Measurements on CB4Cl6O (R3m) at ambient pressure find a = 11.15, c = 7.586 Å (292 K, diffraction).
Task: estimate the HSE06+D3 result for CB4Cl6O [R3m, No. 160] (at 1 GPa).
Answer: lattice constant a 10.81 Å, lattice constant c 7.326 Å, density 1.907 g/cm³, mean distance to the nearest neighbour 1.609 Å, shortest distance from B to its first shell of neighbours 1.498 Å and longest distance from B to its first shell of neighbours 1.745 Å

Task: estimate the HSE06+D3 result for SnGe2SSe5 [Cm, No. 8] (+1.6% biaxial strain in the (001) plane).
Answer: lattice constant a 6.395 Å, lattice constant b 11.05 Å, lattice constant c 6.216 Å, density 5.225 g/cm³, mean distance to the nearest neighbour 2.522 Å and shortest distance from Se to its first shell of neighbours 2.544 Å

Task: estimate the DFT-PBEsol result for Fe4NiGa2 [R-3m].
Answer: lattice constant a 4.006 Å, lattice constant c 17.54 Å, density 8.614 g/cm³, mean distance to the nearest neighbour 2.428 Å, shortest distance from Fe to its first shell of neighbours 2.364 Å and longest distance from Fe to its first shell of neighbours 2.895 Å

Q: What does DFT-r2SCAN give for Mg2Zr2Mn [I4/mmm] (-3% uniaxial strain along [110])?
A: The lattice constant a is 3.120 Å, the density is 4.682 g/cm³, the mean distance to the nearest neighbour is 2.839 Å, the shortest distance from Zr to its first shell of neighbours is 2.652 Å and the longest distance from Zr to its first shell of neighbours is 2.758 Å.

Q: What does DFT-r2SCAN give for Ir21B6Sn2 [Fm-3m, No. 225] (at 5 GPa)?
A: The lattice constant a is 11.44 Å, the density is 19.25 g/cm³, the mean distance to the nearest neighbour is 2.310 Å, the shortest distance from Ir to its first shell of neighbours is 2.245 Å, the longest distance from Ir to its first shell of neighbours is 2.699 Å and the change in volume is -1.457 %.

Q: What does DFT-r2SCAN give for Pb2SnS3 [Immm, No. 71]?
A: The lattice constant a is 4.186 Å, the lattice constant b is 5.925 Å, the lattice constant c is 12.57 Å, the density is 6.705 g/cm³ and the mean distance to the nearest neighbour is 2.939 Å.

Task: estimate the DFT-r2SCAN result for NiAgSn6 [R-3, No. 148].
Answer: lattice constant a 6.445 Å, lattice constant c 16.18 Å, density 7.519 g/cm³ and mean distance to the nearest neighbour 2.572 Å

Q: What does DFT-r2SCAN give for SnTaO3 [C2, No. 5] (-0.8% biaxial strain in the (100) plane)?
A: The lattice constant a is 5.341 Å, the lattice constant b is 9.112 Å, the lattice constant c is 6.998 Å, the density is 6.953 g/cm³, the mean distance to the nearest neighbour is 2.029 Å and the shortest distance from Ta to its first shell of neighbours is 1.927 Å.

Task: estimate the DFT-r2SCAN result for Ca3IrO6 [Fm-3m].
Answer: lattice constant a 8.148 Å, density 5.015 g/cm³ and mean distance to the nearest neighbour 2.128 Å

Q: What does HSE06+D3 give for N3Cl [Cmc2_1, No. 36] (at 4 GPa)?
A: The lattice constant a is 5.314 Å, the lattice constant b is 11.21 Å, the lattice constant c is 3.856 Å, the density is 2.240 g/cm³, the mean distance to the nearest neighbour is 1.301 Å and the shortest distance from Cl to its first shell of neighbours is 1.713 Å.

Experiment gives BaSiO3 (monoclinic) a density of 4.4 g/cm³.
Q: What does DFT-HSE06 give for 9R-BaSiO3?
A: The lattice constant a is 5.536 Å, the lattice constant c is 19.93 Å, the density is 6.029 g/cm³ and the mean distance to the nearest neighbour is 2.003 Å.

Task: estimate the DFT-PBEsol result for Cr5Al2CN2 [R-3m, No. 166] (spins ferromagnetic).
Answer: lattice constant a 2.798 Å, lattice constant c 45.59 Å, density 5.704 g/cm³ and mean distance to the nearest neighbour 2.093 Å

Task: estimate the DFT-r2SCAN result for Li2Ti3NbO8 [P4_332, No. 212].
Answer: lattice constant a 8.469 Å, density 4.138 g/cm³ and mean distance to the nearest neighbour 2.005 Å

Task: estimate the DFT-r2SCAN result for Zr3Bi2Sb [Cmcm, No. 63] (-1.5% uniaxial strain along [010]).
Answer: lattice constant a 3.873 Å, lattice constant b 10.56 Å, lattice constant c 14.44 Å, density 9.152 g/cm³, mean distance to the nearest neighbour 2.929 Å and shortest distance from Bi to its first shell of neighbours 2.899 Å

Task: estimate the DFT-r2SCAN result for TiPtAu7 [Imm2].
Answer: lattice constant a 3.849 Å, lattice constant b 9.063 Å, lattice constant c 8.869 Å, density 17.41 g/cm³ and mean distance to the nearest neighbour 2.756 Å

Task: estimate the DFT-PBEsol result for CoNi4Cu3 [P2/m, No. 10] (+2% biaxial strain in the (001) plane).
Answer: lattice constant a 4.384 Å, lattice constant b 2.508 Å, lattice constant c 8.003 Å, density 9.139 g/cm³, mean distance to the nearest neighbour 2.441 Å and shortest distance from Co to its first shell of neighbours 2.412 Å

In the lab, ZnAs2 (monoclinic, P21/c) shows a density of 4.94 g/cm³.
Q: What does DFT-HSE06 give for ZnAs2 [Pna21]?
A: The lattice constant a is 9.742 Å, the lattice constant b is 5.408 Å, the lattice constant c is 5.367 Å, the density is 5.056 g/cm³ and the mean distance to the nearest neighbour is 2.420 Å.

Task: estimate the DFT-r2SCAN result for Ni3In4Sn [P4mm, No. 99].
Answer: lattice constant a 3.120 Å, lattice constant c 14.92 Å, density 8.620 g/cm³, mean distance to the nearest neighbour 2.761 Å, shortest distance from Sn to its first shell of neighbours 2.724 Å and longest distance from Sn to its first shell of neighbours 2.724 Å

Experimentally, unstrained Zr2InN (MAX phase, P63/mmc) has a = 3.27, c = 14.83 Å. Experimentally, unstrained Zr2InN (hexagonal, P63/mmc) has a density of 7.53 g/cm³ (X-ray density).
Task: estimate the DFT-r2SCAN result for Zr2InN [P63/mmc] (+0.5% uniaxial strain along [0001]).
Answer: lattice constant a 3.288 Å, lattice constant c 14.97 Å, density 7.376 g/cm³, mean distance to the nearest neighbour 2.489 Å, shortest distance from Zr to its first shell of neighbours 2.275 Å and longest distance from Zr to its first shell of neighbours 2.275 Å

Q: What does DFT-r2SCAN give for Sr2In6Sn [P-3m1, No. 164]?
A: The lattice constant a is 6.746 Å, the lattice constant c is 6.556 Å, the density is 6.317 g/cm³ and the mean distance to the nearest neighbour is 3.152 Å.

Q: What does DFT-PBEsol give for Li5PS4Cl2 [Amm2] (-1.5% uniaxial strain along [010])?
A: The lattice constant a is 7.157 Å, the lattice constant b is 10.11 Å, the lattice constant c is 5.949 Å, the density is 2.043 g/cm³, the mean distance to the nearest neighbour is 2.217 Å and the shortest distance from P to its first shell of neighbours is 2.055 Å.

Q: What does r2SCAN+D3(BJ) give for TiMoReS6 [Cm, No. 8] (+3.6% uniaxial strain along [100])?
A: The lattice constant a is 15.80 Å, the lattice constant b is 3.191 Å, the lattice constant c is 6.996 Å, the density is 5.306 g/cm³, the mean distance to the nearest neighbour is 2.387 Å and the shortest distance from Mo to its first shell of neighbours is 2.394 Å.

Q: What does DFT-PBEsol give for Ru2Co11NiZn2 [I4/mmm] (-1% biaxial strain in the (001) plane)?
A: The lattice constant a is 4.954 Å, the lattice constant c is 14.18 Å, the density is 9.925 g/cm³, the mean distance to the nearest neighbour is 2.474 Å, the shortest distance from Zn to its first shell of neighbours is 2.477 Å and the longest distance from Zn to its first shell of neighbours is 2.504 Å.

Task: estimate the DFT-r2SCAN result for ordered ZrTe0.5Se0.5 [P-6m2, No. 187].
Answer: lattice constant a 3.640 Å, lattice constant c 7.667 Å, density 7.343 g/cm³ and mean distance to the nearest neighbour 2.806 Å